At the PET-OMat-S (machine-learned potential) level, rhombohedral Ti3NbN4 [R-3m] ((0001) biaxial strain, ε = +4.5%) shows an atomic volume of 10.4 Å³ per atom.
According to GGA-PBE, cubic MgCu4Sn [F-43m] (-0.75% [110] uniaxial strain) has an atomic volume of 14.8 Å³ per atom.
At the GFN1-xTB (tight binding) level, orthorhombic B4NPAs2 [Pmm2] shows an atomic volume of 14.4 Å³ per atom.
According to GGA-PBE, Tb3Ni2Bi2Sb [P63/mmc] has an atomic volume of 24.4 Å³ per atom.
According to GGA-PBE, trigonal SnPb3C2Ge2 [P3m1] has an atomic volume of 23.6 Å³ per atom.
At the SevenNet-0 (machine-learned potential) level, tetragonal ordered Si0.5Ge0.5 [I-4m2] shows an atomic volume of 17.2 Å³ per atom.
According to GGA-PBEsol, orthorhombic CoFe [Pmm2] ((001) biaxial strain, ε = -1%) has an atomic volume of 10.7 Å³ per atom. Experiment gives unstrained CoFe (Pm-3m) a volume of 11.66 Å³/atom (diffraction).
According to SevenNet-0 (machine-learned potential), CsCl-type CsF [Pm-3m] has an atomic volume of 25.4 Å³ per atom. Experimentally, CsF (Fm-3m) has a volume of 27.11 Å³/atom (diffraction).
At the GGA-PBEsol level, L12 MnPt3 (3 GPa) shows an atomic volume of 14.3 Å³ per atom. In experiments on MnPt3 (Pm-3m) at ambient pressure, the volume is 14.80 Å³/atom (diffraction).
According to Stillinger-Weber (force field), CdHgTe2 [P3m1] (+1% biaxial strain in the (0001) plane) has an atomic volume of 34.2 Å³ per atom.
At the PET-OMAD-S (machine-learned potential) level, tetragonal Pb2ZrSnO6 [P4/mmm] shows an atomic volume of 13.9 Å³ per atom.
At the WC level, orthorhombic SnPb2S3 [Immm] ((001) biaxial strain, ε = +3%) shows an atomic volume of 25.9 Å³ per atom.
At the r2SCAN meta-GGA level, cubic Ta4GaTe4Se4 [F-43m] shows an atomic volume of 25.3 Å³ per atom. In experiments on Ta4GaTe4Se4 (F-43m), the volume is 24.51 Å³/atom (295 K, diffraction).
According to MACE-MPA-0 (machine-learned potential), orthorhombic CaAg [Cmcm] has an atomic volume of 27.4 Å³ per atom. When it is measured, the volume is 27.22 Å³/atom (diffraction).
According to GGA-PBEsol, tetragonal TeSe [P4/mmm] (-2.25% [110] uniaxial strain) has an atomic volume of 26.0 Å³ per atom.
At the PET-OMAD-S (machine-learned potential) level, Co2NiSi6 [I4/mmm] (+1.6% biaxial strain in the (110) plane) shows an atomic volume of 12.8 Å³ per atom.
According to PET-MAD-S 1.6 (machine-learned potential), orthorhombic ordered Ta0.5Nb0.5N [Pmmn] (10 GPa) has an atomic volume of 10.3 Å³ per atom.
According to r²SCAN+SOC, cubic MoC (molybdenum monocarbide) [F-43m] has an atomic volume of 12.8 Å³ per atom.
According to GGA-PBE, monoclinic Co5PdNi [Cm] ((001) biaxial strain, ε = -2%) has an atomic volume of 11.4 Å³ per atom.
According to revTPSS, L12 Pt3Ga [Pm-3m] (+4.5% [001] uniaxial strain) has an atomic volume of 14.9 Å³ per atom. In experiments on unstrained Pt3Ga (P4/mbm), the volume is 14.76 Å³/atom (diffraction).
At the GFN1-xTB (tight binding) level, monoclinic ordered Hf0.25Ti0.75O2 [P2] shows an atomic volume of 9.7 Å³ per atom.
According to DFT-LDA, tetragonal MoGeSi [I4mm] has an atomic volume of 13.9 Å³ per atom.
At the PET-MAD-S 1.6 (machine-learned potential) level, SnGeO4 [Cmmm] (-3% uniaxial strain along [001]) shows an atomic volume of 10.6 Å³ per atom.
According to rVV10, ottemannite Sn2S3 [Pnma] (+1% biaxial strain in the (010) plane) has an atomic volume of 24.9 Å³ per atom. In the lab, unstrained Sn2S3 (Pnma) shows a volume of 23.28 Å³/atom (diffraction).
At the PET-OMat-S (machine-learned potential) level, Cd4SeTe3 [Cm] (+2.4% biaxial strain in the (100) plane) shows an atomic volume of 35.7 Å³ per atom.
According to GGA-PBEsol, orthorhombic In3AlN3Sb [Pmm2] has an atomic volume of 17.8 Å³ per atom.
According to PET-OMAD-S+D3(BJ) (machine-learned potential), cubic KBaTiBiO6 [F-43m] (12 GPa) has an atomic volume of 12.3 Å³ per atom.
According to PBE+U, Eu3Ga2P4 [C2/c] has an atomic volume of 24.6 Å³ per atom. In the lab, Eu3Ga2P4 (C2/c) shows a volume of 24.00 Å³/atom (90 K, diffraction).
At the SCAN level, monoclinic In5GaNAs5 [Cm] shows an atomic volume of 24.8 Å³ per atom.
At the GGA-PBEsol level, nickeline (nickel arsenide) [P6_3/mmc] (2.5 GPa) shows an atomic volume of 13.7 Å³ per atom. Experiment gives NiAs (P63/mmc) at ambient pressure a volume of 14.07 Å³/atom (diffraction).
According to GGA-PBEsol, PtPdSi2 [Pmn21] (+0.8% biaxial strain in the (100) plane) has an atomic volume of 14.9 Å³ per atom.
At the PBE+D3(BJ) level, monoclinic W2Mo2S7Se [Pm] shows an atomic volume of 17.6 Å³ per atom.